Computed values

Task: estimate the DFT-r2SCAN result for LaScAl2O6 (space group R32).
Answer: orientationally averaged effective hole mass (harmonic average) 1.000 m₀

Task: estimate the PBE+D3(BJ) result for NiSbTe4 (space group P2/m) (+0.8% uniaxial strain along [100]).
Answer: longest Ni bond length in the first coordination shell 2.648 Å

Task: estimate the DFT-r2SCAN result for ordered Zr0.5Ti0.5Si (space group Pmmm).
Answer: lattice parameter a 3.789 Å, b 3.881 Å, unit cell dimension c 4.411 Å, D_calc 4.999 g/cc and mean nearest-neighbour distance 2.712 Å

Task: estimate the DFT-PBEsol result for Ni3Cu3Sn2 (space group Pmm2).
Answer: E_f -0.11 eV per atom

Task: estimate the DFT (LDA) result for MgZnO2 (space group P-4m2) (-3% biaxial strain in the (001) plane).
Answer: out-of-plane strain normal to (001) 4.640 %

Q: What does DFT-r2SCAN give for Nb3WO8 (space group Cmmm) (+0.75% biaxial strain in the (100) plane)?
A: The cell volume per atom is 11.8 Å^3/atom.

Task: estimate the DFT-PBE result for TaNbO5 (space group P2_1/m) (+2.4% uniaxial strain along [010]) (remark: doubtful).
Answer: average electron effective mass 0.42 m₀

Task: estimate the r2SCAN+D3(BJ) result for CrO3 (chromium trioxide) (space group Ama2) (+3% uniaxial strain along [100]) (remark: doubtful).
Answer: orientationally averaged effective hole mass (harmonic average) 2.120 m₀

Task: estimate the rev-vdW-DF2 result for Ge4SSe2Te (space group Pm).
Answer: lattice parameter a 4.460 Å, b 3.917 Å, unit cell dimension c 11.05 Å, D_calc 5.231 g/cc, mean nearest-neighbour distance 2.560 Å and lattice angle β of the conventional cell 90.60 deg

Task: estimate the DFT-PBEsol result for Si2GeO6 (space group C222) (+2% uniaxial strain along [100], other dimensions held).
Answer: mean nearest-neighbour distance 1.638 Å, shortest Si–neighbor distance in the first coordination shell 1.626 Å and longest Si bond length in the first coordination shell 1.626 Å

Task: estimate the PBE+D3(BJ) result for NbW2MoS8 (space group P3m1).
Answer: cell volume per atom 17.6 Å^3/atom

Q: What does PET-OMat-S (machine-learned potential) give for Na3In (space group Fm-3m) (remark: without LO-TO splitting)?
A: The maximum zone-center phonon frequency (no LO-TO splitting) is 141 cm⁻¹.

Q: What does r2SCAN+D3(BJ) give for ZrPtAs2Cl2 (space group P2/m) (remark: doubtful)?
A: The electronic density of states near the Fermi level (within about 0.2 eV) is 0.300 states/eV per atom.

Task: estimate the WC result for HfSi2 (hafnium disilicide) (space group Fm-3m).
Answer: electronic density of states near the Fermi level (within about 0.2 eV) 0.757 states/eV per atom and avg. Fermi velocity v_F 5.199 10⁵ m/s

Q: What does rVV10 give for YPbPI2 (space group P-6m2)?
A: The cell volume per atom is 42.3 Å^3/atom.

Task: estimate the PET-MAD-S 1.6 (machine-learned potential) result for WC-type tantalum nitride.
Answer: elastic modulus C44 205.8 GPa

Q: What does DFT-PBEsol give for BaSrHfZrO6 (space group Pmmm)?
A: The longest O bond length in the first coordination shell is 2.079 Å.

Q: What does PET-OMAD-S (machine-learned potential) give for TiTaAl6 (space group Cmmm)?
A: The E_f is -0.37 eV per atom.

Q: What does DFT-PBEsol give for chalcopyrite copper aluminum disulfide?
A: The D_calc is 3.548 g/cc, the mean nearest-neighbour distance is 2.271 Å, the lattice parameter a is 5.258 Å, the unit cell dimension c is 10.47 Å and the average distance from the S site to its 4 nearest neighbors is 2.274 Å.
When it is measured, the density is 3.47 g/cm³ (chalcopyrite) and a = 5.323, c = 10.44 Å (chalcopyrite, 298 K).

Task: estimate the DFT-r2SCAN result for Hf2GeO6 (space group P-3m1).
Answer: orientationally averaged effective hole mass (harmonic average) 1.027 m₀

Task: estimate the DFT-r2SCAN result for Au2SiPSb (space group Amm2) (remark: doubtful: it includes the strain energy of another functional's geometry).
Answer: E_f 0.24 eV per atom

Task: estimate the DFT (LDA) result for In2GaAlO6 (space group P-6m2).
Answer: orientationally averaged effective hole mass (harmonic average) 1.780 m₀

Q: What does DFT-PBEsol give for ScPb2SbO6 (space group Fm-3m) (remark: doubtful)?
A: The orientationally averaged effective hole mass (harmonic average) is 0.821 m₀.

Q: What does DFT-PBEsol give for LuSc5Ta2O14 (space group C2)?
A: The cell volume per atom is 11.6 Å^3/atom.

Q: What does PBEsol+U give for fluorite PrO2 (space group Fm-3m) (at 12 GPa)?
A: The cell volume per atom is 12.5 Å^3/atom.
As measured, PrO2 (Fm-3m) at ambient pressure has a volume of 13.08 Å³/atom (diffraction).

Q: What does MACE-MPA-0 (machine-learned potential) give for W4FeNiB4 (space group C2/m) (+3% biaxial strain in the (100) plane)?
A: The strain energy E_s is 35.72 meV per atom and the avg. in-plane stress (+ = tension) is 17.40 GPa.

Q: What does DFT-PBEsol give for Pb2ZrTiO6 (PZT 50/50) (space group I4mm) (+2.4% uniaxial strain along [001])?
A: The strain energy E_s is 1.352 meV per atom and the stress along the uniaxial loading direction (positive for tension) is 1.407 GPa.

Task: estimate the TPSS result for a two-dimensional crystal of PbI2 (lead iodide) (-1% biaxial strain in its plane).
Answer: strain energy E_s 0.689 meV per atom and average in-plane stress (tensile positive) -0.173 N/m

Q: What does CHGNet 0.3.0 (machine-learned potential) give for RbCdF3 (rubidium cadmium fluoride) (space group Pm-3m)?
A: The cell volume per atom is 18.3 Å^3/atom.

Task: estimate the PBE0@PBE result for HfSnO4 (space group Cmmm) (at 2.5 GPa).
Answer: computed smallest direct gap 5.021 eV

Task: estimate the DFT-PBE result for a two-dimensional crystal of NbTe2 (niobium ditelluride) (remark: without LO-TO splitting).
Answer: maximum zone-center phonon frequency (no LO-TO splitting) 268 cm⁻¹

Q: What does optB88-vdW give for PbZnSiS4 (space group R3m) (at 3 GPa)?
A: The electronic density of states near the Fermi level (within about 0.2 eV) is 0.311 states/eV per atom.